{"compound": "tetragonal strontium hafnium oxide", "system": "+0.75% uniaxial strain along [110]", "method": "SCAN+rVV10", "conduction-band effective mass [m_0]": 0.60}
{"compound": "RuCoSi", "space_group": "P4/nmm", "method": "r²SCAN", "remark": "doubtful: it includes the strain energy of another functional's geometry", "formation energy from the elements [eV per atom]": -0.33}
{"compound": "CdLi4As2", "space_group": "R-3m", "method": "LDA", "mean density of states in a window of roughly ±0.2 eV centred on EF [states/eV per atom]": 0.098}
{"compound": "Ge6Se5", "space_group": "C2/m", "method": "r²SCAN", "formation energy from the elements [eV per atom]": 0.06}
{"compound": "C40 chromium disilicide", "experiment": "volume = 12.02 Å³/atom (diffraction)", "method": "HSE", "cell volume per atom [Å3/atom]": 11.4}
{"compound": "PdPt4", "space_group": "C2/m", "system": "+0.5% uniaxial strain along [010]", "method": "r²SCAN", "computed band gap [eV]": 0.00}
{"compound": "Ta2WVS8", "space_group": "P3m1", "method": "r2SCAN+rVV10", "remark": "doubtful", "net magnetization [μB per atom]": 0.08}
{"compound": "Mg2ZrTiO6", "space_group": "R3", "system": "+2% biaxial strain in the (11-20) plane", "method": "r²SCAN", "lattice constant c [Å]": 14.27, "mass per unit volume [g/cm^3]": 4.250, "avg. NN distance rNN [Å]": 1.971, "minimum distance from Ti to its nearest neighbors [Å]": 1.887, "largest Ti–ligand distance in the first coordination shell [Å]": 2.150, "perpendicular strain ε⊥ along the (11-20) normal [%]": -1.485}
{"compound": "RhCu7", "space_group": "P-6m2", "method": "PET-OMat-S (machine-learned potential)", "lowest optical phonon frequency at Γ (imaginary shown as negative) [cm-1]": -72.76}
{"compound": "Co2PtSiGe", "space_group": "Amm2", "system": "at 2 GPa", "method": "v2-sregTM", "mean density of states in a window of roughly ±0.4 eV centred on EF [states/eV per atom]": 0.581, "highest spin moment of any atom [μB]": 1.187}
{"compound": "Co3Au3Sn2", "space_group": "Pm", "system": "+2% uniaxial strain along [010]", "method": "GGA-PBEsol", "cell volume per atom [Å3/atom]": 15.6}
{"compound": "Be2Hg2ZnTe5", "space_group": "I-4m2", "method": "mTASK", "hole effective mass (harmonic mean over directions) [m_0]": 0.253}
{"compound": "ST12 germanium", "method": "r2SCAN+rVV10", "computed band gap [eV]": 0.75}
{"compound": "In6Ag2Ga", "space_group": "P-3m1", "method": "r²SCAN", "formation energy from the elements [eV per atom]": 0.04}
{"compound": "Mg2Pb3Se4Te", "space_group": "Imm2", "method": "r²SCAN", "hole effective mass (harmonic mean over directions) [m_0]": 1.011}
{"compound": "GaAl2P3", "space_group": "P3m1", "system": "-1.6% uniaxial strain along [0001]", "method": "r²SCAN", "unit-cell edge length a [Å]": 3.877, "lattice constant c [Å]": 9.312, "mass per unit volume [g/cm^3]": 2.967, "avg. NN distance rNN [Å]": 2.347, "minimum distance from P to its nearest neighbors [Å]": 2.344, "largest P–ligand distance in the first coordination shell [Å]": 2.365}
{"compound": "C7H3IN4", "space_group": "P2_1", "system": "at 1.5 GPa", "experiment": "C7H3IN4 (P21) at ambient pressure: volume = 13.22 Å³/atom (100 K, diffraction)", "method": "rVV10", "cell volume per atom [Å3/atom]": 12.0}
{"compound": "Sr4Sn3Si", "space_group": "Pmm2", "system": "+1.5% uniaxial strain along [001]", "method": "LDA", "cell volume per atom [Å3/atom]": 31.2}
{"compound": "FeCuSn", "space_group": "Cmcm", "method": "HSE", "mean density of states in a window of roughly ±0.4 eV centred on EF [states/eV per atom]": 0.247, "highest spin moment of any atom [μB]": 3.076}
{"compound": "In2B4PSb5", "space_group": "P3m1", "system": "+1.5% biaxial strain in the (0001) plane, other dimensions held", "method": "LDA", "computed band gap [eV]": 0.00}
{"compound": "TaTi4S7Se3", "space_group": "P3m1", "method": "rev-vdW-DF2", "formation energy from the elements [eV per atom]": -1.32}
{"compound": "W4Ru2CoCu", "space_group": "Amm2", "method": "PET-OMat-S (machine-learned potential)", "remark": "without LO-TO splitting", "highest Γ-point phonon frequency [cm-1]": 247}
{"compound": "Eu2Ni3", "space_group": "P-3m1", "method": "PBEsol+SOC", "mean density of states in a window of roughly ±0.2 eV centred on EF [states/eV per atom]": 2.693, "highest spin moment of any atom [μB]": 6.556, "largest single-atom μ_orb (magnitude) [μB]": 0.427}
{"compound": "Ge3Si6C", "space_group": "R3m", "system": "+2% biaxial strain in the (0001) plane", "method": "r²SCAN", "mean density of states in a window of roughly ±0.2 eV centred on EF [states/eV per atom]": 0.045, "energy relative to the unstrained structure [meV atom⁻¹]": 9.817, "average in-plane stress (tensile positive) [GPa]": 4.070}
{"compound": "CSe2", "space_group": "Pa-3", "method": "r2SCAN+rVV10", "conduction-band effective mass [m_0]": 1.74}
{"compound": "TaWIr6", "space_group": "P-6m2", "system": "+2% biaxial strain in the (0001) plane, other dimensions held", "method": "r²SCAN", "mean density of states in a window of roughly ±0.2 eV centred on EF [states/eV per atom]": 0.450, "energy relative to the unstrained structure [meV atom⁻¹]": 29.21, "average in-plane stress (tensile positive) [GPa]": 15.28}
{"compound": "α-silver antimony disulfide", "space_group": "C2/c", "experiment": "a = 12.859, c = 13.227 Å (295 K, powder XRD, on the paper's own axes), density = 5.2 g/cm³ (miargyrite)", "method": "r²SCAN", "unit-cell edge length a [Å]": 12.78, "b lattice parameter [Å]": 4.619, "lattice constant c [Å]": 13.26, "mass per unit volume [g/cm^3]": 5.045, "avg. NN distance rNN [Å]": 2.455, "lattice parameter β (conventional cell) [deg]": 98.68}
{"compound": "marcasite-type ruthenium dinitride", "experiment": "a = 4.073, b = 4.888, c = 2.707 Å (on the paper's own axes)", "method": "r²SCAN", "unit-cell edge length a [Å]": 4.070, "b lattice parameter [Å]": 4.892, "lattice constant c [Å]": 2.712, "mass per unit volume [g/cm^3]": 7.941, "avg. NN distance rNN [Å]": 1.578}
{"compound": "Fe3Co3Ni", "space_group": "Fmm2", "method": "MACE-MPA-0 (machine-learned potential)", "bulk elastic modulus [GPa]": 198}
{"compound": "MgZnO2", "space_group": "P3m1", "method": "GGA-PBEsol", "total-energy difference E − E_C2/m [meV atom⁻¹]": 2.17}
{"compound": "CH6BF4N3", "space_group": "R3m", "system": "at 2 GPa", "method": "HSE06+D3", "volume change [%]": -9.172}
{"compound": "Cd3Hg2Zn3S8", "space_group": "P3m1", "system": "-1.5% uniaxial strain along [0001], other dimensions held", "method": "r²SCAN", "computed band gap [eV]": 1.05}